Formula; Symmetry; Case; experimental value; Method; Remark; net magnetization [μB per atom]
Ba1 Ir1 O6 Sb1; P312; (11-20) slab, thickness t = 5.3 Å; -; BLYP; -; 0.00
In1 Np2 Pd2; P4/mbm; (100) slab, thickness t = 3.8 Å; -; DFT-PBEsol; not the ground state; 1.80
Cr1 K1 Na2 O4; I-42m; -; -; DFT-PBEsol; -; 0.12
F6 K1 Rh1; R-3m; (11-20) slab, thickness t = 3.8 Å; -; BLYP; -; 0.25
Cs1 Se2 V1; C2/c; (001) slab, thickness t = 10.6 Å; -; r2SCAN+D3(BJ)-ATM; -; 0.50
Ag1 Ti1 Zr1; -; slab cut parallel to the (101) plane, ca. 10 Å thick, outermost silver exchanged for gold; -; DFT-HSE06; -; 0.17
S6 Sn1 Ta1 V1; Cm; -; -; OFR2; -; 0.22
Cr1 O4 Pd1; Cmmm; (010) slab, thickness t = 9.5 Å; -; TM; -; 0.19
Al1 Co1 Ir2; P3m1; -; -; DFT-HSE06; doubtful: the cells may be in different spin or electronic states, so their differences needn't come from the stated change; 0.27
Ni3 Pt1; C2/m; (010) slab, thickness t = 3.9 Å; -; DFT-HSE06; doubtful: the cells may be in different spin or electronic states, so their differences needn't come from the stated change; 0.76
Br6 Co1 Cs2 Sc1; P-3m1; (10-10) slab, thickness t = 13.1 Å; -; DFT-HSE06; -; 0.20
Co1 Fe1 Ni3; R3m; (11-20) slab, thickness t = 6.1 Å; -; DFT-PBEsol; -; 1.31
Co3 Mn1; R-3m; -; Co0.75Mn0.25 (alloy, Fm-3m): saturation moment per atom 0.5 μB (magnetisation); r2SCAN+SOC; doubtful: the result may owe much to the strain of another method's geometry; 2.06
Al1 C2 Fe2 Ga1 La4; I4/mmm; -; -; DFT-PBEsol; -; 0.06
W2Fe3P; P63/mmc; (10-10) surface, 12.3 Å film; -; DFT-PBEsol; -; 0.37
Co2 Ga4 Ir1 Ni1; R-3m; (10-10) slab, thickness t = 5.9 Å; -; r2SCAN+rVV10; -; 0.37
MnFe4; Fmmm; (001) surface, 9.9 Å film; -; DFT-r2SCAN; -; 2.20
As1 Co1 Hf1 Zr1; -; slab cut parallel to the (100) plane, thickness ≈ 10 Å, indices referred to the ordered cell, P substituted for the outermost As; -; DFT-PBEsol; -; 0.05
Cr1 Ge2 Li1 O6; C2/c; -; -; r2SCAN+rVV10; -; 0.30
Fe1 Pt5; P4/mmm; -; -; DFT-PBEsol; -; 0.55
Mn1 Ni5 Pt4; P4/m; -; -; DFT-PBEsol; -; 0.75
Al4 Eu1 Ge2 Rh1; P4/mmm; -; -; DFT-r2SCAN; -; 0.86
Cu1 Mn1 Te3 Y1; Cmcm; isolated sheet, number of layers: 2; -; rVV10; -; 0.79
SrCuCo2F8; Cmmm; (010) surface, 3.6 Å film; -; HISS; -; 0.58